crystal	symmetry	case	experiment	functional	remark	E_vac − E_F [eV]
Ag3Au	-	(111)-oriented film, ≈7 Å thick, Ag → Mg substitution at the outermost Ag sites	-	PBE+D3(BJ)	-	4.27
AgNiSn2(10-10) slab	P-3m1	7.2 Å thick film	-	PBE	-	4.08
TlGaSeTe	P-3m1	isolated sheet, layer count 2	-	PBE+D3	-	4.59
ordered Ta0.5Nb0.5S2	P2/m	isolated sheet, layer count 2	-	RPBE	-	5.15
TiNiSi2	Pmn21	(100) surface, 3.8 Å film	-	PBE	-	4.49
CoAuSe4	P21/c	(010) surface, 12.0 Å film	-	r2SCAN	doubtful	5.25
CuSn4	-	(110) film, about 8 Å thick, with Al for the outermost Sn	-	PBEsol	-	4.26
Ta4VC5(010) slab	Immm	4.4 Å thick film	-	PBE	-	3.48
CoNiSbI(11-20) slab	P3m1	5.9 Å thick film	-	PBEsol	-	4.44
BiTeCl (bismuth telluride chloride)	P6_3mc	isolated sheet, layer count 4	BiTeCl (P63mc): work function = 6.2 eV ((001) face, 300 K, secondary photoelectron cutoff)	PBE+D3	doubtful	4.12
CoFe	-	(110) film, about 10 Å thick	-	r2SCAN	-	4.99
TiGeSi	P21/c	(010) surface, 9.8 Å film	-	PBE	-	3.87